| Compound | Symmetry | Method | Volume per atom [A^3/atom] | experiment |
|---|---|---|---|---|
| rhombohedral Ni2CuSi4 | #166 | r2SCAN | 13 | - |
| orthorhombic Y2B3 | #63 | r2SCAN | 14 | - |
| BaLaGaO4 | Cmc21 | HSE06 | 14 | BaLaGaO4 (P212121): volume 15.42 Å³/atom (diffraction) |
| orthorhombic YRhAl | #62 | r2SCAN | 19 | - |
| monoclinic ZnIn2SeS3 | #10 | r2SCAN | 24 | - |
| Ti2ZnN MAX phase | - | r2SCAN | 13 | - |
| monoclinic S2N2 | #14 | rev-vdW-DF2 | 16 | - |
| σ-Nb2Al | - | r2SCAN | 17 | - |